Au2CoSn [No. 225] was studied in DFT-PBEsol (remark: not the ground state), where its electronic DOS in a window of about ±0.2 eV centered on the Fermi energy equals 1.158 states/eV per atom, its average electron speed at the Fermi level equals 2.640 10⁵ m/s, its DOS spin polarization near EF equals -62.17 % and its highest spin moment of any atom equals 1.408 μB.

GaAl2B3N6 [No. 8] was studied in PBE0@PBE, where its calculated bandgap energy equals 3.60 eV.

1T-HfS2 [P-3m1] (-3.6% biaxial strain in the (0001) plane, other dimensions held) was studied in DFT (LDA), where its energy difference ΔE with respect to the unstrained lattice equals 33.51 meV atom⁻¹ and its mean in-plane normal stress in the tension-positive convention equals -7.549 GPa.

ordered In0.6Al0.4P [No. 160] was studied in DFT-PBEsol, where its a-axis lattice constant equals 4.039 Å, its lattice constant c equals 49.56 Å, its density ρ equals 3.936 g/cm3, its ⟨dNN⟩ equals 2.443 Å, its min. Al–1NN distance equals 2.356 Å and its d_max from Al to its first coordination shell equals 2.437 Å.

Within EAM (force field), Cu3Au-type PtNi3 (on the lattice of PtCu3) is found to have a modulus of rigidity (Hill average) of 61.04 GPa, an E_VRH of 164.4 GPa, an elastic stiffness constant C11 of 224.8 GPa, an elastic stiffness constant C12 of 155.2 GPa, an elastic stiffness constant C44 of 88.88 GPa and an isotropic Poisson ratio (VRH) of 0.346.

GdCuSb2 [No. 129] (-1% biaxial strain in the (100) plane) was studied in DFT-PBE, where its lattice constant c equals 9.849 Å, its density ρ equals 8.347 g/cm3, its ⟨dNN⟩ equals 2.894 Å, its min. Gd–1NN distance equals 3.186 Å, its d_max from Gd to its first coordination shell equals 3.299 Å and its strain along the (100) plane normal equals 0.887 %.

Within SevenNet-l3i5 (machine-learned potential), PdNi2 [No. 71] (+2% biaxial strain in the (010) plane) is found to have an energy difference ΔE with respect to the unstrained lattice of 3.120 meV atom⁻¹ and a mean in-plane normal stress in the tension-positive convention of 1.870 GPa.

Within MACE-MPA-0 (machine-learned potential), ordered Sn0.25Si0.5Ge0.25S2 [No. 3] (remark: doubtful: it relaxed to a cell whose proportions differ from the given one's by over 8%) is found to have an atomic volume of 37.0 Å^3/atom.

Within DFT-PBEsol, ordered Hg0.5Zn0.5Se0.25S0.25Te0.5 [No. 156] (-1.5% uniaxial strain along [0001]) is found to have an a-axis lattice constant of 4.286 Å, a lattice constant c of 13.74 Å, a density ρ of 6.822 g/cm3, a ⟨dNN⟩ of 2.494 Å, a min. Se–1NN distance of 2.426 Å and a d_max from Se to its first coordination shell of 2.652 Å.

Within PET-OMAD-S (machine-learned potential), CdPbSSe [R3m] (+2% biaxial strain in the (10-10) plane, other dimensions held) is found to have an energy difference ΔE with respect to the unstrained lattice of 7.615 meV atom⁻¹ and a mean in-plane normal stress in the tension-positive convention of 2.459 GPa.

beta-Li2SO4 (-0.75% uniaxial strain along [010]) was studied in DFT-PBEsol (remark: doubtful), where its hole effective mass (harmonic mean over directions) equals 6.293 m_e.

Within PBE+D4, ordered Mg0.5Zn0.5F2 [No. 65] (-1.5% biaxial strain in the (001) plane) is found to have an atomic volume of 11.6 Å^3/atom.

Within DFT-PBE, HfSi2N4 [No. 122] (remark: doubtful) is found to have an E_form of -1.06 eV atom⁻¹.

In experiments on PdCu3 (P4mm) at ambient pressure, the volume is 12.61 Å³/atom (diffraction). one-dimensional long-period superstructure PdCu3 [No. 123] (at 3 GPa) was studied in DFT-PBEsol, where its atomic volume equals 12.0 Å^3/atom.

ordered Ta1.5Nb0.5O5 [No. 6] was studied in DFT-PBE, where its atomic volume equals 14.1 Å^3/atom.

Within DFT-PBE, TiMoRhCo [Pmmm] (at 7.5 GPa) is found to have an a-axis lattice constant of 3.706 Å, a cell length b of 3.660 Å, a lattice constant c of 3.971 Å, a density ρ of 9.425 g/cm3, a ⟨dNN⟩ of 2.604 Å and a mean Ti-site bond distance (CN = 12) of 2.673 Å.

Within rigid-ion Morse (force field), ordered Sn0.25Si0.75O2 [No. 65] (-0.8% uniaxial strain along [001]) is found to have an atomic volume of 9.2 Å^3/atom.

Within DFT (r2SCAN), ScTaIn2As2 [F222] is found to have an electronic DOS in a window of about ±0.2 eV centered on the Fermi energy of 0.429 states/eV per atom.

Within optB86b-vdW, ordered Hf0.25Ti0.75O2 [No. 65] (on the lattice of HfZr3O8) is found to have a calculated minimum direct energy gap of 1.056 eV.

Within PET-OMat-S (machine-learned potential), Pt5InPb [No. 123] (remark: without LO-TO splitting) is found to have an ω_max(Γ) of 171 cm-1.

Y2SnTiO6 [No. 155] was studied in DFT-PBEsol, where its density ρ equals 5.091 g/cm3, its ⟨dNN⟩ equals 2.028 Å, its a-axis lattice constant equals 5.791 Å, its lattice constant c equals 14.84 Å and its mean Sn-site bond distance (CN = 3) equals 2.253 Å.

Within MACE-MPA-0 (machine-learned potential), Hf4Al3C6 [No. 194] is found to have a modulus of rigidity (Hill average) of 152.7 GPa, an E_VRH of 376.9 GPa, an elastic stiffness constant C11 of 474.9 GPa, an elastic stiffness constant C12 of 156.6 GPa, an elastic stiffness constant C13 of 127.3 GPa and an elastic stiffness constant C33 of 373.3 GPa.

Within rev-vdW-DF2, GaBNP [P3m1] (at 0.5 GPa) is found to have a volumetric strain of -1.236 %.

Within PBE0@PBE, ordered In0.25Ga0.75Se0.75S0.25 [No. 156] (+2.25% biaxial strain in the (0001) plane) is found to have a calculated minimum direct energy gap of 1.412 eV.

In the lab, PtS2 (P-3m1) shows a volume of 18.26 Å³/atom (diffraction). 1T-PtS2 was studied in DFT (LDA), where its atomic volume equals 16.5 Å^3/atom.

PtPdCo2Ge4 [No. 6] was studied in DFT-PBEsol, where its electronic DOS in a window of about ±0.2 eV centered on the Fermi energy equals 0.332 states/eV per atom.

Within DFT-PBE, ordered Ba0.5Ca0.5TiO3 [No. 123] (+0.75% biaxial strain in the (001) plane) (remark: doubtful) is found to have a hole effective mass (harmonic mean over directions) of 1.166 m_e.

PbSnTe2 [No. 25] was studied in DFT (r2SCAN), where its atomic volume equals 33.9 Å^3/atom.

HfTaC2 [No. 123] was studied in DFT (r2SCAN), where its lowest optical phonon frequency at Γ (imaginary shown as negative) equals 159.5 cm-1.

BiNbO4 [No. 52] (+3% shear strain between [100] and [010]) was studied in DFT-PBEsol, where its hole effective mass (harmonic mean over directions) equals 2.393 m_e, its energy difference ΔE with respect to the unstrained lattice equals 1.044 meV atom⁻¹ and its shear stress component equals 0.804 GPa.

NaBi2 [No. 227] was studied in r2SCAN+rVV10, where its atomic volume equals 34.0 Å^3/atom.

Within PET-OMat-S (machine-learned potential), Zr2TaTiSi4 [Pm] (+2% uniaxial strain along [100]) is found to have an energy difference ΔE with respect to the unstrained lattice of 5.021 meV atom⁻¹ and a uniaxial stress (tension positive) of 4.808 GPa.